First-principles data

PBE predicts that a Cd-on-Ga substitution in silver gallium aluminum sulfide (Ag$_{2}$GaAlS$_{4}$) (No. 82) (site fraction 1/5) has a calculated maximum gap around the Fermi energy of 1.471 eV and a calculated energy gap between occupied and unoccupied states of 0.000 eV.
HSEsol predicts that a neutral Hf self-interstitial in hafnium zirconium titanium oxide (HfZr$_{2}$TiO$_{8}$) (No. 121) (supercell size: 24 atoms) has a calculated maximum gap around the Fermi energy of 3.229 eV and a calculated energy gap between occupied and unoccupied states of 0.472 eV.
PBE0 gives diamond-cubic Ge (Fd-3m) a calculated maximum gap around the Fermi energy of 0.918 eV and a calculated energy gap between occupied and unoccupied states of 0.918 eV.
HSE06@PBE gives Si2N2O (Cmc21) a calculated maximum gap around the Fermi energy of 6.397 eV and a calculated energy gap between occupied and unoccupied states of 6.397 eV.
PBE0@PBE gives KInS2 (R-3m) a calculated maximum gap around the Fermi energy of 3.415 eV and a calculated energy gap between occupied and unoccupied states of 3.415 eV.
LDA predicts that a neutral O interstitial in GaAlO3 (R-3) (40-atom cell) has a calculated maximum gap around the Fermi energy of 3.417 eV and a calculated energy gap between occupied and unoccupied states of 3.417 eV. In the lab, GaAlO3 (alloy, R-3c) shows a band gap of 6.45 eV (film, XPS energy-loss onset).
PBE0 predicts that ordered Hf$_{0.25}$Zr$_{0.75}$O$_{2}$ (No. 121) has a calculated maximum gap around the Fermi energy of 6.584 eV and a calculated energy gap between occupied and unoccupied states of 6.584 eV.
PBE gives a neutral Cu interstitial in NaSb$_{3}$F$_{10}$ (No. 173) (supercell size: 28 atoms) a calculated maximum gap around the Fermi energy of 1.179 eV and a calculated energy gap between occupied and unoccupied states of 0.200 eV. Experimentally, undoped NaSb3F10 (P63) has a band gap of 5.0 eV.
LDA predicts that tungsten sulfide selenide (WSeS) (No. 12) has a calculated maximum gap around the Fermi energy of 0.811 eV and a calculated energy gap between occupied and unoccupied states of 0.811 eV. When WSeS (P3m1) is measured, the optical gap is 1.9 eV (film, 1 layer, 0 K, photoluminescence).
HSE06 gives Ga substituting for Sn in SnGeSe4 (I-4) (under +1.5% of biaxial strain in the (001) plane, 1 in 5) a calculated maximum gap around the Fermi energy of 2.020 eV, a calculated energy gap between occupied and unoccupied states of 0.176 eV, a net μ$_{spin}$ per cell of 1 Bohr magnetons and a maximum local spin moment of 0.069 Bohr magnetons.
PBE+D3(BJ) gives a neutral S vacancy (site 5 of 5) in W2Mo2S5Se3 (P3m1) (36-atom cell) a calculated maximum gap around the Fermi energy of 0.485 eV and a calculated energy gap between occupied and unoccupied states of 0.485 eV.
HSEsol predicts that a Rh-on-Ir substitution in skutterudite iridium triantimonide (site fraction 1/8) has a calculated maximum gap around the Fermi energy of 0.570 eV and a calculated energy gap between occupied and unoccupied states of 0.570 eV.
r2SCAN gives Sn substituting for Al in calcite-type AlBO3 (R-3c) (1 in 8) a calculated maximum gap around the Fermi energy of 3.525 eV and a calculated energy gap between occupied and unoccupied states of 0.640 eV.
PBEsol gives a neutral S-on-Se antisite in a sheet of Ge2SSe (32-atom cell) a calculated maximum gap around the Fermi energy of 1.322 eV and a calculated energy gap between occupied and unoccupied states of 1.322 eV.
PBE+D3(BJ) gives an In-on-Mg substitution in Al$_{2}$MgS$_{2}$Se$_{2}$ (No. 166) (-2.4% biaxial strain in the (0001) plane (indexed on the ordered cell), 1 in 4) (remark: doubtful: the moment doesn't fit the electron count, so bands are partly filled on this k-mesh) a calculated maximum gap around the Fermi energy of 1.364 eV and a calculated energy gap between occupied and unoccupied states of 0.000 eV.
PBE0@PBE gives Hg substituting for B in Mg3B2O6 (Pnnm) (12.5% Hg) a calculated maximum gap around the Fermi energy of 3.864 eV, a calculated energy gap between occupied and unoccupied states of 2.658 eV, a net μ$_{spin}$ per cell of 1 Bohr magnetons and a maximum local spin moment of 0.295 Bohr magnetons.
HSE06 gives a Fe-on-Sn substitution in cubic barium tin oxide (dopant: Fe, 25%) (remark: doubtful) a calculated maximum gap around the Fermi energy of 2.302 eV. In experiments on undoped BaSnO3 (perovskite, Pm-3m), the band gap is 3.1 eV.
LDA predicts that a neutral Br self-interstitial in BaClBr (No. 129) (supercell size: 24 atoms) has a calculated maximum gap around the Fermi energy of 3.630 eV and a calculated energy gap between occupied and unoccupied states of 0.000 eV.
B3LYP predicts that LiAg$_{2}$Cl$_{2}$Br (No. 156) has a calculated maximum gap around the Fermi energy of 3.538 eV and a calculated energy gap between occupied and unoccupied states of 3.538 eV.
r2SCAN+D3(BJ) gives ordered Ge$_{0.5}$Si$_{0.5}$O$_{2}$ (No. 20) a calculated maximum gap around the Fermi energy of 5.071 eV and a calculated energy gap between occupied and unoccupied states of 5.071 eV.
PBE0@PBE predicts that a neutral Se-on-Te antisite (site 1 of 3) in Mo$_{3}$WSe$_{5}$Te$_{3}$ (No. 156) (supercell size: 36 atoms) has a calculated maximum gap around the Fermi energy of 1.646 eV and a calculated energy gap between occupied and unoccupied states of 1.646 eV.
HSE06 predicts that a neutral Bi-site vacancy in lithium bismuthate (LiBiO$_{3}$) (No. 148) (supercell size: 40 atoms) (remark: doubtful) has a calculated maximum gap around the Fermi energy of 1.234 eV. Experimentally, undoped LiBiO3 (Pccn) has an optical gap of 1.7 eV (diffuse reflectance).
HSE06 gives a neutral S vacancy in CsGaS2-mC16 (C2/c) (32-atom cell) a calculated maximum gap around the Fermi energy of 3.260 eV and a calculated energy gap between occupied and unoccupied states of 3.260 eV.
HSE06@PBE gives As substituting for S in orthorhombic SiS2 (Ibam) (1 in 24) (remark: doubtful) a calculated maximum gap around the Fermi energy of 1.618 eV.